compound  space group  functional  result  measured
Ca2Ag7  Cmcm  DFT-r2SCAN  formation energy per atom -0.22 eV/atom  formation enthalpy = -169 kJ/mol (by solution calorimetry)
monoclinic Zr6P5 (zirconium phosphide)  C2/m  DFT-r2SCAN  absorption cross section per particle volume (C_abs/V) for a small sphere immersed in water, 400 to 700 nm 19 μm²/μm³; absorption cross section per particle volume (C_abs/V) for a small sphere immersed in water, 700 to 1350 nm 4.3 μm²/μm³  -
orthorhombic Ra2GdCu2CoO7  Pmmm  r²SCAN+U  V_zz(Cu) -7.48 ×10²¹ V/m²; copper electric field gradient (EFG) asymmetry parameter 0.03; absolute value of eQV_zz/h at the copper nucleus 39.8 MHz; highest pure quadrupole resonance frequency of copper 19.9 MHz; V_zz(Co) -12.2 ×10²¹ V/m²; cobalt electric field gradient (EFG) asymmetry parameter 0.52  -
monoclinic CsPHS3  Cm  r²SCAN+SOC  magnitude of the valence-band spin splitting 0.00 meV; spin-splitting energy ΔE (CB) 0.00 meV  -